Simulation summary

Crystal	Symmetry	System	Functional	Remark	Result	measured
gamma-tellurium dioxide	-	-3.6% strain applied along the [100] axis	DFT (r2SCAN)	-	calculated band gap 3.49 eV	unstrained TeO2 (amorphous): optical gap 3.44 eV
Ca4AuZn	P4/mmm, no. 123	-	DFT (PBEsol)	-	density of states within about 0.2 eV of the Fermi level 0.876 states/eV per atom; shear modulus (Hill average) 17.75 GPa; Young's modulus (Hill average) 44.46 GPa; elastic constant C11 59.26 GPa; elastic constant C12 18.69 GPa; elastic constant C13 18.03 GPa	-
CaLiSn	I4/mmm, no. 139	-	PET-OMAD-S (machine-learned potential)	-	bulk modulus 33 GPa	-
cadmium diphosphide	I4122, no. 98	-	GW (G0W0@PBEsol)	-	calculated smallest direct gap 1.948 eV	CdP2 (P43212): band gap 2.06 eV (single crystal, 300 K)
SrPb2F6	Immm, no. 71	-	DFT (r2SCAN)	without LO-TO splitting	highest zone-center phonon 324 cm⁻¹	-
Sn3PtS6Se2	P3m1, no. 156	-2.4% strain applied along the [11-20] axis	rVV10	-	energy relative to the unstrained cell 4.667 meV/atom; uniaxial stress, positive in tension -2.695 GPa	-
Mg3Se2Te	Imm2, no. 44	-	DFT (r2SCAN)	-	volume 28.6 Å³ per atom	-
LaCuGa6	P4/mmm	-	DFT (PBEsol)	-	volume 18.2 Å³ per atom	-
MgCdZn2Te3Se	Cm, no. 8	-	DFT (PBEsol)	-	formation energy -0.55 eV per atom	-
ordered ZnS0.2Te0.8	R3m, no. 160	-	MACE-MPA-0 (machine-learned potential)	-	lowest optical phonon at the zone centre (negative if imaginary) 29.80 cm⁻¹	-
InGa5As6	P31m, no. 157	-	GFN1-xTB (tight binding)	without LO-TO splitting	highest zone-center phonon 243 cm⁻¹	-
GaAlO3	R-3, no. 148	-	DFT (PBEsol)	-	formation energy -2.51 eV per atom	-
Cr2Ir	Cmcm, no. 63	-	r²SCAN+rVV10+SOC	-	density of states within about 0.2 eV of the Fermi level 1.033 states/eV per atom	-
LaRu2Zn2C	P4/mmm, no. 123	-	hybrid DFT (HSE06)	-	formation energy -0.36 eV per atom	-
SbO2At	Cmcm, no. 63	biaxially strained by +1% in the (001) plane	r²SCAN+D3(BJ)	-	longest distance from Sb to its first shell of neighbours 2.102 Å; strain normal to the (001) plane -0.474 %	-
Rb2Li2MgZnSe4	C222, no. 21	-	PBEsol+D3(BJ)	-	formation energy -1.26 eV per atom	-